Computed values

At the PBE level, trigonal Al2 Ga1 P2 Sb1 in #156 shows an E_f of -0.4 eV per atom.

According to r2SCAN, trigonal Cu1 Ni1 Ru2 in #156 (constrained to the Ru2IrNi lattice) has a DOS near EF (about ±0.2 eV) of 1.072 states/eV per atom, a mean Fermi velocity ⟨vF⟩ of 3.155 10⁵ m/s, an orientationally averaged unscreened plasma frequency of 5.352 eV, a ħω_p,ab of 5.682 eV, an unscreened plasma frequency along c of 4.622 eV and a directionally averaged resistivity–mean free path product of 7.614 10⁻¹⁶ Ω m².

At the vdW-DF2 level, macedonite (PbTiO3) (+1% isotropic strain within the (001) plane) shows a hole conductivity effective mass (directional harmonic mean) of 0.511 m_0.

According to RPBE, rhombohedral Al2 N1 P1 in #166 has an E_f of -0.4 eV per atom.

At the PBEsol level, NaCl-type SrO (at 9 GPa) (remark: without LO-TO splitting) shows a highest-frequency Γ mode without LO–TO splitting of 255 cm-1. Experiment gives SrO (Fm-3m) at ambient pressure a highest zone-centre phonon of 227 cm⁻¹ (infrared dielectric response).

At the PET-OMat-S (machine-learned potential) level, rhombohedral K1 La1 Te2 in #166 shows a volume of 40 Å³/atom. Measurements on K1 La1 Te2 (R-3m) find a volume of 38.36 Å³/atom (diffraction).

According to PBEsol, trigonal Al1 N2 Sc1 in #156 (+0.8% isotropic strain within the (0001) plane) has a compression modulus of 154 GPa.

At the PBEsol level, hcp Sc in P63/mmc shows a θD from the mean sound velocity of 380.0 K. In the lab, Sc (P63/mmc) shows a Debye temperature of 360 K (hcp).

At the AM05 level, cubic Al4 Mg1 O8 Zn1 in #216 (remark: doubtful) shows a hole conductivity effective mass (directional harmonic mean) of 1.051 m_0.

According to PBEsol, trigonal In1 N2 Sc1 in #156 (remark: without LO-TO splitting) has a highest-frequency Γ mode without LO–TO splitting of 561 cm-1.

At the r2SCAN level, blue gold (AuIn2) (uniaxial strain ε = +1% along [001]) shows a phonon-limited basal-plane resistivity at 300 K of 8.041 μΩ·cm, a phonon-limited electrical resistivity ρc at 300 K of 7.799 μΩ·cm, an electron-phonon mass enhancement parameter λ of 0.415 and a mean free path of electrons at 300 K of 14.97 nm. Experimentally, unstrained AuIn2 (Fm-3m) has a resistivity of 6.3 μΩ cm (273 K) and a resistivity of 8 μΩ cm (295 K, quoted from Jan et al.).

According to PBEsol, rhombohedral Ag1 Ru1 in #166 has a lowest zone-center optical phonon frequency (negative if imaginary) of 109.3 cm-1.